Calculated properties

| formula | symmetry | system | method | cell volume per atom [Å³/atom] | lab value |
|---|---|---|---|---|---|
| Ga1 In1 Te2 | P3m1, #156 | - | PET-OMAD-S+D3(BJ) (machine-learned potential) | 30.3 | - |
| chalcopyrite CdGeAs2 | I-42d | -0.75% biaxial strain in the (001) plane | r²SCAN | 25.2 | - |
| 2H-tungsten(IV) selenide | - | under biaxial strain of +1.5% in the (0001) plane | MACE-MPA-0+D3(BJ) (machine-learned potential) | 21.1 | unstrained WSe2 (P63/mmc): volume 20.26 Å³/atom (diffraction) |
| K2 Nb1 O6 Sb1 | Pmm2, #25 | under biaxial strain of -2% in the (100) plane | PET-OMat-S (machine-learned potential) | 12.8 | - |
| CoNiAl2 | P2/m | - | PBEsol | 12.1 | - |
| Mg3 O5 Zn2 | R-3m, #166 | uniaxial strain ∥ [0001]: -1.5% | rigid-ion Morse (force field) | 9.3 | - |
| Cs1 I6 Rb1 Te1 | F-43m, #216 | - | PET-OMat-S (machine-learned potential) | 48.3 | - |
| ideal beta-cristobalite GeO2 | Fd-3m | - | r²SCAN+D3(BJ) | 21.0 | GeO2 (P42/mnm): volume 9.22 Å³/atom (diffraction) |